DFT results

Formula	Symmetry	System	Theory	Remark	Result	measured
ScAl3N4	R3m	-	HSE06	-	theoretical Eg (direct) 4.461 eV	-
CoNi3F4Br4	Cm	-	HSE06	not the ground state; doubtful: it includes the strain energy of another functional's geometry	mixing energy relative to CoFBr and NiFBr in the P21/m structure 0.859 meV atom⁻¹	-
Ga2AsSb	P3m1	at 8 GPa	PET-OMAD-S (machine-learned potential)	-	average volume per atom 23 Å³/atom	-
LiLa2CuO2Se2	P-4m2	-	DD-PBE0	-	theoretical Eg (direct) 3.163 eV	-
AgAlSiSe4	I-4	uniaxial strain ε = -2% along [001]	PBEsol	-	E_strained − E_unstrained 0.841 meV atom⁻¹; uniaxial stress (+ tensile, − compressive) -0.551 GPa	-
Cd2ZnS3	P63mc	-	r2SCAN	without LO-TO splitting	highest-frequency Γ mode without LO–TO splitting 334 cm^-1	-
PdF4	Fdd2	(001)-plane biaxial strain: +2.4%	r2SCAN	-	length of lattice vector a 9.379 Å; b 9.652 Å; volumetric mass density 4.768 g/cm3; average nearest-neighbor distance 1.888 Å; shortest bond length from Pd to its first coordination sphere 1.843 Å; maximum distance from Pd to its first-shell neighbors 2.037 Å	PdF4 (Fdd2): a = 9.37 Å (296 K, X-ray powder diffraction, on the paper's own axes)
ZrSeTe	C2/m	under uniaxial strain of +1.6% in the [100] direction, other dimensions fixed	r²SCAN+rVV10	-	near-Fermi-level density of states (DOS, window half-width ≈ 0.2 eV) 0.082 states/eV per atom; E_strained − E_unstrained 0.780 meV atom⁻¹; uniaxial stress (+ tensile, − compressive) 0.518 GPa	-
BeCdGeS3O	P1	-	r2SCAN	without LO-TO splitting	highest-frequency Γ mode without LO–TO splitting 802 cm^-1	-
Zn2SiO4	I-42m	-	AM05	-	average volume per atom 12 Å³/atom	Zn2SiO4 (R-3): volume = 12.52 Å³/atom (diffraction)
Sc2MnNiAu8	I4/mmm	-	r2SCAN	without LO-TO splitting	highest-frequency Γ mode without LO–TO splitting 247 cm^-1	-
CoCuAl2	Fm-3m	with the lattice vectors of IrCuAl2	r2SCAN	-	theoretical bandgap energy 0.0 eV	-